Simulation summary

compound	space group	system	theory	atomic volume [Å³ per atom]	expt.
ordered In₀.₅Ga₀.₂₅Al₀.₂₅N	P4̄2m	-	DFT-LDA	12.8	-
Be	P63/mmc	+2.4% uniaxial strain along [0001]	r2SCAN meta-GGA	8.1	unstrained Be (P63/mmc): volume = 8.11 Å³/atom (diffraction)
hexagonal titanium diboride	-	-	DFT (PBE)	8.6	volume = 8.55 Å³/atom (diffraction)
B1 magnesium oxide	-	(111) plane strained biaxially by -2.4%	DFT (PBEsol)	9.0	unstrained MgO (Fm-3m): volume = 9.34 Å³/atom (diffraction)
Ti2NbC2N	I4mm	-	PET-OMat-S (machine-learned potential)	10.5	-
rock salt strontium oxide	-	-	DFT (PBE)	17.5	volume = 17.01 Å³/atom (diffraction)
zinc blende indium antimonide	F4̄3m	at 8 GPa	DFT (PBEsol)	30.3	InSb (F-43m) at ambient pressure: volume = 34.12 Å³/atom (diffraction)
ordered Hg₀.₅Cd₀.₅Se	R3m	-	Stillinger-Weber (force field)	27.9	-
Be2TeSe	P-4m2	-	PET-OMAD-S (machine-learned potential)	19.4	-
Pd2Si	Fm-3m	-	DFT (PBE)	15.7	Pd2Si (P-62m): volume = 13.94 Å³/atom (diffraction)
zinc oxide	F4̄3m	-	rSCAN	11.7	ZnO (P63mc): volume = 11.80 Å³/atom (diffraction)
zinc-blende InP	F-43m	-1.2% uniaxial strain along [110]	DFT (PBE)	26.3	unstrained InP (F-43m): volume = 25.41 Å³/atom (diffraction)
2H-silver	-	-	PET-OMAD-S (machine-learned potential)	16.6	volume = 17.81 Å³/atom (diffraction)
hcp scandium	P6₃/mmc	at 3 GPa	SevenNet-0 (machine-learned potential)	23.4	Sc (P63/mmc) at ambient pressure: volume = 24.81 Å³/atom (diffraction)
cubic zirconium carbide	-	-	MS2	12.9	volume = 12.98 Å³/atom (298 K, diffraction)
B₂AsBi	P4̄m2	-	rSCAN	17.0	-
Nowotny–Juza lithium zinc phosphide	-	-	DFT (PBEsol)	15.2	volume = 16.08 Å³/atom (diffraction)
strontium nitride bromide	R3̄m	-	PET-MAD-S 1.6 (machine-learned potential)	24.6	volume = 24.37 Å³/atom (diffraction)
Ga₃PSb₂	Imm2	-	DFT (PBE)	27.1	-
wurtzite boron arsenide	P6₃mc	-	DFT (PBEsol)	13.6	BAs (F-43m): volume = 13.63 Å³/atom (diffraction)
ordered Sc₀.₇₅Al₀.₂₅N	I4/mmm	(001) plane strained biaxially by +0.5%	DFT (PBEsol)	10.6	-
ordered ZnS₀.₅Te₀.₅	P3m1	at 2 GPa	PET-OMat-S+D3(BJ) (machine-learned potential)	23.0	-
zinc blende beryllium sulfide	F4̄3m	at 6 GPa	PET-OMAD-S (machine-learned potential)	13.4	-
ordered Sc₀.₅Al₀.₅N	P4̄m2	-	DFT (PBEsol)	12.3	-